TiV3 (P4/mmm) by r2SCAN → volume 14.2 Å³ per atom
HgTe (F-43m) by SOGGA → volume 34.1 Å³ per atom [expt.: volume 33.50 Å³/atom (diffraction)]
CdTlAs3O6 (R3) by r²SCAN+rVV10 → volume 19.1 Å³ per atom
rubidium hexabromotellurate(IV) (I4/m) by r2SCAN → volume 35.8 Å³ per atom
LuRu2Ga2B (P4/mmm) by SevenNet-l3i5 (machine-learned potential) → volume 15.5 Å³ per atom
K2ScInO4 (P2/m) by r2SCAN → volume 14.1 Å³ per atom
Al6PAs4Sb (P3m1) by GFN1-xTB (tight binding) → volume 22.1 Å³ per atom
elemental fluorine (I4/m) by rVV10 → volume 15.4 Å³ per atom
RbKAuAs (Ama2), pressure: 3 GPa by PET-OMAD-S (machine-learned potential) → volume 27.0 Å³ per atom
Ta3Cr (P4/mmm), +1% biaxial strain in the (100) plane by PET-OMat-S (machine-learned potential) → volume 16.8 Å³ per atom
C40 niobium disilicide (P6422) by HSE06 → volume 14.4 Å³ per atom [expt.: volume 14.60 Å³/atom (diffraction)]
HfZrZn2 (P4mm) by optB88-vdW → volume 18.5 Å³ per atom
EuMg2Au (Cmcm) by PBEsol → volume 23.8 Å³ per atom
Ta2Co (I4/mcm) by TM → volume 15.2 Å³ per atom [expt.: volume 15.49 Å³/atom (diffraction)]
YRh3Sn2 (P6mm) by r2SCAN → volume 19.6 Å³ per atom
Al2ZnGeN4 (I-4) by PET-OMAD-S (machine-learned potential) → volume 10.9 Å³ per atom
Nb3Ru (Fm-3m) by HSE06 → volume 16.4 Å³ per atom
YRu2GeAs (I4mm) by r2SCAN → volume 17.5 Å³ per atom
Ti6PdSn2 (P-62m) by r2SCAN → volume 18.0 Å³ per atom
tetragonal scheelite bismuth orthovanadate (I41/a), under biaxial strain of -1.5% in the (110) plane by optB88-vdW → volume 13.1 Å³ per atom [expt.: unstrained BiVO4 (Pbcn): volume 13.46 Å³/atom (diffraction)]
Ag3VTe4 (P-43m) by LDA → volume 29.3 Å³ per atom
TiAl2 (Pmmn) by PBEsol → volume 16.3 Å³ per atom [expt.: TiAl2 (Cmmm): volume 16.09 Å³/atom (diffraction)]
Mn2Ge (P63/mmc) by HISS (remark: doubtful) → volume 17.6 Å³ per atom
Sc2In3N5 (Imm2) by PET-OMat-S (machine-learned potential) → volume 15.5 Å³ per atom
In3Al3PSb5 (P3m1) by PBEsol → volume 30.3 Å³ per atom
CsNa2I3 (P-3m1) by PET-OMAD-S (machine-learned potential) → volume 39.3 Å³ per atom
NaIF6 (R-3) by r2SCAN → volume 14.0 Å³ per atom
LaNiCuSi (P63mc) by WC → volume 17.7 Å³ per atom
Be2SeTe (I-42d) by OFR2 → volume 19.6 Å³ per atom
Mg4Al (Immm) by r2SCAN → volume 21.0 Å³ per atom
HfW2S6 (P-31m) by rVV10 → volume 19.6 Å³ per atom
NaAg3TiS4 (P-43m) by r2SCAN → volume 24.3 Å³ per atom